First-principles data

| formula | space group | system | observed | theory | remark | result |
|---|---|---|---|---|---|---|
| VTi$_{3}$O$_{8}$ | #186 | - | - | hybrid DFT (HSE06) | - | highest spin magnetic moment among all atomic sites 0.785 μB |
| Rh$_{4}$V$_{2}$O$_{9}$ | #55 | - | - | PBE+U | - | highest spin magnetic moment among all atomic sites 1.910 μB |
| SbInNi$_{2}$O$_{6}$ | #146 | +3% biaxial strain in the (0001) plane | SbInNi2O6 (R3): ordered moment 1.89 μB (for Ni, at 1.7 K, by neutron diffraction, on a powder) | DFT (PBEsol) | - | highest spin magnetic moment among all atomic sites 1.395 μB; strain-induced change in total energy 16.55 meV per atom; average in-plane stress (tensile positive) 8.265 GPa |
| monoclinic Gd2O3 | C2/m | -2.4% biaxial strain in the (001) plane | - | DFT (PBEsol) | - | highest spin magnetic moment among all atomic sites 6.780 μB; strain-induced change in total energy 15.31 meV per atom; average in-plane stress (tensile positive) -7.116 GPa |
| Mn3O2F4 | Pmn21 | - | - | DFT (PBE) | - | highest spin magnetic moment among all atomic sites 4.187 μB |
| ZnCoO$_{2}$ | #8 | -2.25% biaxial strain in the (001) plane | - | PBE+U | - | highest spin magnetic moment among all atomic sites 2.516 μB |
| CoCd$_{2}$MgO$_{4}$ | #156 | - | - | PBEsol+U | not the ground state | highest spin magnetic moment among all atomic sites 2.661 μB |
| CaFeBO4 | Ccc2 | - | - | DFT (r2SCAN) | - | highest spin magnetic moment among all atomic sites 3.940 μB |
| SnCoLi$_{2}$S$_{4}$ | #42 | - | - | DFT (PBEsol) | - | highest spin magnetic moment among all atomic sites 2.087 μB |
| Pd$_{4}$Gd$_{4}$Ge$_{3}$ | #15 | - | - | PBE+U | - | highest spin magnetic moment among all atomic sites 6.990 μB |
| ZnGd$_{2}$Sb$_{2}$ | #72 | - | - | PBE+U | - | highest spin magnetic moment among all atomic sites 6.960 μB |
| ilmenite-type manganese metastannate | - | - | - | DFT (PBEsol) | not the ground state | highest spin magnetic moment among all atomic sites 4.436 μB |
| CoW$_{2}$C$_{2}$ | #127 | - | - | DFT (PBE) | - | highest spin magnetic moment among all atomic sites 0.000 μB |
| VNi$_{2}$LaO$_{7}$ | #59 | - | - | DFT (r2SCAN) | - | highest spin magnetic moment among all atomic sites 1.780 μB |
| Co$_{4}$Li$_{3}$SbO$_{8}$ | #12 | - | - | PBE+U | - | highest spin magnetic moment among all atomic sites 2.690 μB |
| CoY$_{2}$Ge$_{2}$O$_{8}$ | #1 | - | - | DFT (r2SCAN) | - | highest spin magnetic moment among all atomic sites 2.640 μB |
| Ga$_{2}$V$_{2}$BaO$_{7}$ | #1 | - | - | DFT (r2SCAN) | - | highest spin magnetic moment among all atomic sites 1.820 μB |
| rhombohedral BFO | #161 | +2.25% biaxial strain in the (0001) plane | BiFeO3 (R3c): ordered moment 3.9 μB (for Fe, give or take 0.2, including the spin that spreads onto neighbouring oxygen, at 5 K, by inelastic neutron scattering, on a single crystal) | DFT (LDA) | - | highest spin magnetic moment among all atomic sites 3.560 μB |
| HgCr2S4 | Fd-3m | +1.5% uniaxial strain along [001] | unstrained HgCr2S4 (Fd-3m): ordered moment 2.7 μB (for Cr, 1.5 K, neutron powder diffraction) | DFT (r2SCAN) | - | highest spin magnetic moment among all atomic sites 3.035 μB |
| Fe$_{2}$V$_{4}$O$_{9}$F$_{3}$ | #1 | - | - | DFT (r2SCAN) | - | highest spin magnetic moment among all atomic sites 4.090 μB |
| Na2CoGeO4 | Pmn21 | AFM, alternating (001) planes | Na2CoGeO4 (phase not stated): ordered moment 3 μB (for Co, 1.2 K) | mBJ | - | highest spin magnetic moment among all atomic sites 2.773 μB |
| CsCrP2Se7 | C2 | - | - | DFT (PBEsol) | - | highest spin magnetic moment among all atomic sites 2.868 μB |
| Suzuki-type CoLi$_{6}$Cl$_{8}$ | - | - | - | DFT (PBEsol) | - | highest spin magnetic moment among all atomic sites 2.421 μB |
| Sc2VCo2Si3 | Cmcm | - | - | DFT (PBE) | - | highest spin magnetic moment among all atomic sites 1.420 μB |
| ScFeLa$_{2}$O$_{6}$ | #148 | - | - | rSCAN | - | highest spin magnetic moment among all atomic sites 4.092 μB |
| MgCrF5 | C2/c | - | - | DFT (r2SCAN) | - | highest spin magnetic moment among all atomic sites 2.860 μB |
| GeMn$_{2}$O$_{4}$ | #227 | - | - | DFT (r2SCAN) | not the ground state | highest spin magnetic moment among all atomic sites 4.215 μB |
| Al$_{2}$YbGdO$_{6}$ | #164 | at 5 GPa | - | r2SCAN+rVV10 | 4f moments left out | highest spin magnetic moment among all atomic sites 6.739 μB |
| MnBi2S4 | - | sheet, +0.5% biaxial strain in its plane | - | DFT (PBEsol) | - | highest spin magnetic moment among all atomic sites 4.262 μB; strain-induced change in total energy 0.280 meV per atom; avg. in-plane σ$_{2D}$ (tension > 0) 0.655 N/m |
| FeCl$_{2}$ (iron(II) chloride) | - | ultrathin sheet, on the lattice of FeBr2 | - | HSE03 | doubtful: the run may have ended in a false, metastable or unconverged electronic or spin state | highest spin magnetic moment among all atomic sites 3.681 μB |
| V$_{2}$PbP$_{4}$O$_{14}$ | #2 | - | - | DFT (r2SCAN) | - | highest spin magnetic moment among all atomic sites 1.890 μB |
| LiFePO$_{4}$ (LFP) | #82 | spins ferromagnetic | LiFePO4 (olivine, orthorhombic, Pnma): ordered moment 4.09 μB (for Fe, quoted from earlier work) | DFT (r2SCAN) | - | highest spin magnetic moment among all atomic sites 3.583 μB |